DFT results

monoclinic ordered W0.5Mo0.5S2 (Cm, No. 8) by GGA-PBE => theoretical minimum direct energy gap 1.581 eV; vs experiment: W0.5Mo0.5S2 (alloy, P63/mmc): smallest direct gap 1.86 eV (300 K, A exciton transition energy, exciton binding not added)
NbVO5 (Cm), (010) surface, 5.6 Å film by SCAN => theoretical minimum direct energy gap 2.427 eV
rhombohedral BiSbSe2Te (R3m, No. 160), atomically thin sheet, N = 2 layers by HSE => theoretical minimum direct energy gap 0.679 eV; vs experiment: bulk BiSbSe2Te (tetradymite solid solution, R-3m): band gap 0.3 eV (77 K, scanning tunneling spectroscopy)
Si2N2O (Cmc21) by GGA-PBEsol => theoretical minimum direct energy gap 4.855 eV